Within PBEsol, O6Si2Zr (C2/c) is found to have a computed largest energy gap near the Fermi level of 5.030 eV and a computed highest occupied to lowest unoccupied eigenvalue gap of 5.030 eV.
A neutral Cu interstitial in GeSe (Cm) (30-atom cell) was studied in HSE06, where its computed largest energy gap near the Fermi level equals 0.991 eV and its computed highest occupied to lowest unoccupied eigenvalue gap equals 0.000 eV. Experimentally, undoped GeSe (Pnma) has a band gap of 1.13 eV (single crystal, room-temperature absorption).
Chevrel-phase Mo3Se4 was studied in HISS, where its computed largest energy gap near the Fermi level equals 1.491 eV and its computed highest occupied to lowest unoccupied eigenvalue gap equals 0.099 eV. Measurements on it find a band gap of 0 eV (Chevrel phase, a metal, no gap).
Within DD-r²SCANH, a neutral Rb vacancy in F6MnRb2V (Fm-3m) (supercell of 30 atoms) is found to have a computed largest energy gap near the Fermi level of 3.469 eV, a computed highest occupied to lowest unoccupied eigenvalue gap of 0.000 eV, a net spin magnetic moment per cell of 7 μ_B and a maximum atom-resolved spin moment of 4.682 μ_B.
Rh substituting for Ir in Ba3IrC3N3 (P63/m) (1 in 4) was studied in MVS, where its computed largest energy gap near the Fermi level equals 0.706 eV and its computed highest occupied to lowest unoccupied eigenvalue gap equals 0.706 eV.
Within PBEsol+SOC, δ-AlLiO2 is found to have a computed largest energy gap near the Fermi level of 6.128 eV and a computed highest occupied to lowest unoccupied eigenvalue gap of 6.128 eV.
Within r2SCAN, a neutral Cu-on-Te antisite in a sheet of Cu2TeCl6 (36-atom cell) is found to have a computed largest energy gap near the Fermi level of 1.496 eV and a computed highest occupied to lowest unoccupied eigenvalue gap of 0.000 eV.
Within HSE06, an As atom occupying an O lattice site in delafossite CuO2Y (R-3m) (1 in every 14 substituted) is found to have a computed largest energy gap near the Fermi level of 1.733 eV, a computed highest occupied to lowest unoccupied eigenvalue gap of 0.757 eV, a net spin magnetic moment per cell of 1 μ_B and a maximum atom-resolved spin moment of 0.315 μ_B. As measured, undoped CuO2Y (phase not stated) has an optical gap of 3.5 eV.
AgAlSiS4 (I-4) was studied in r2SCAN, where its computed largest energy gap near the Fermi level equals 3.386 eV and its computed highest occupied to lowest unoccupied eigenvalue gap equals 3.386 eV.
chalcopyrite CuGaTe2 was studied in GW (G0W0@r²SCAN), where its computed largest energy gap near the Fermi level equals 1.014 eV and its computed highest occupied to lowest unoccupied eigenvalue gap equals 1.014 eV. As measured, CuGaTe2 (I-42d) has a band gap of 1.18 eV (chalcopyrite).
An In atom occupying a Sn lattice site in BaCu2Se4Sn (Ama2) (1 in every 4 substituted) was studied in r2SCAN, where its computed largest energy gap near the Fermi level equals 0.860 eV and its computed highest occupied to lowest unoccupied eigenvalue gap equals 0.000 eV. Experiment gives undoped BaCu2Se4Sn (orthorhombic, Ama2) a band gap of 1.72 eV.
A Sb atom occupying a Bi lattice site in BiBr6InK2 (R3) (1 in every 4 substituted) was studied in PBEsol, where its computed largest energy gap near the Fermi level equals 1.404 eV and its computed highest occupied to lowest unoccupied eigenvalue gap equals 1.404 eV.
Within HSE06, Mg2Zn4SSe5 (P3m1) is found to have a computed largest energy gap near the Fermi level of 2.670 eV and a computed highest occupied to lowest unoccupied eigenvalue gap of 2.670 eV.
A neutral O vacancy (site 3 of 3) in KO8S2V (C2/m) (supercell of 36 atoms) was studied in r²SCAN+D3(BJ), where its computed largest energy gap near the Fermi level equals 0.996 eV and its computed highest occupied to lowest unoccupied eigenvalue gap equals 0.710 eV.
A neutral K vacancy in BaCuK2N6O12 (Fmmm) (supercell of 44 atoms) was studied in HISS (remark: doubtful), where its computed largest energy gap near the Fermi level equals 2.484 eV.
Within PBEsol, a neutral Lu vacancy in CaLu2O4 (Fd-3m) (supercell of 28 atoms) is found to have a computed largest energy gap near the Fermi level of 3.675 eV and a computed highest occupied to lowest unoccupied eigenvalue gap of 0.000 eV.
Within r2SCAN, Ruddlesden–Popper O7Sr3Ti2 (I4/mmm) is found to have a computed largest energy gap near the Fermi level of 2.345 eV and a computed highest occupied to lowest unoccupied eigenvalue gap of 2.345 eV. In experiments on it, the band gap is 3.2 eV (layered perovskite).
A Co atom occupying a Ge lattice site (6-fold site) in monoclinic CaGe2O5 (1 in every 8 substituted) was studied in BEEF-vdW (remark: doubtful: the cells may differ in a second way, such as a distortion that only some of them made, so their differences needn't come from the stated change), where its computed largest energy gap near the Fermi level equals 0.592 eV.
Within HSE06, As4Cd2Ge (Pnma) is found to have a computed largest energy gap near the Fermi level of 0.684 eV and a computed highest occupied to lowest unoccupied eigenvalue gap of 0.684 eV.
tetragonal LaVO4 (I41/amd) was studied in DSH, where its computed largest energy gap near the Fermi level equals 6.303 eV and its computed highest occupied to lowest unoccupied eigenvalue gap equals 6.303 eV. Measurements on LaVO4 (monoclinic monazite, P21/c) find a band gap of 3.5 eV (powder).
A P atom occupying a Ge lattice site in ordered Sn0.125Ge0.125Si0.75 (Pmm2) (1 in every 4 substituted) was studied in HSE06, where its computed largest energy gap near the Fermi level equals 0.548 eV and its computed highest occupied to lowest unoccupied eigenvalue gap equals 0.000 eV.
P substituting for Se (site 1 of 3) in Zn7S4Se3 (R3m) (1 in 9) was studied in AK13, where its computed largest energy gap near the Fermi level equals 2.781 eV and its computed highest occupied to lowest unoccupied eigenvalue gap equals 0.000 eV.
Within HSE12, Si2N2O (Cmc21) is found to have a computed largest energy gap near the Fermi level of 7.065 eV and a computed highest occupied to lowest unoccupied eigenvalue gap of 7.065 eV.
Within DSH, Br substituting for Cl in CuH3NCl (I213) (1 in 8) is found to have a computed largest energy gap near the Fermi level of 5.472 eV and a computed highest occupied to lowest unoccupied eigenvalue gap of 5.472 eV.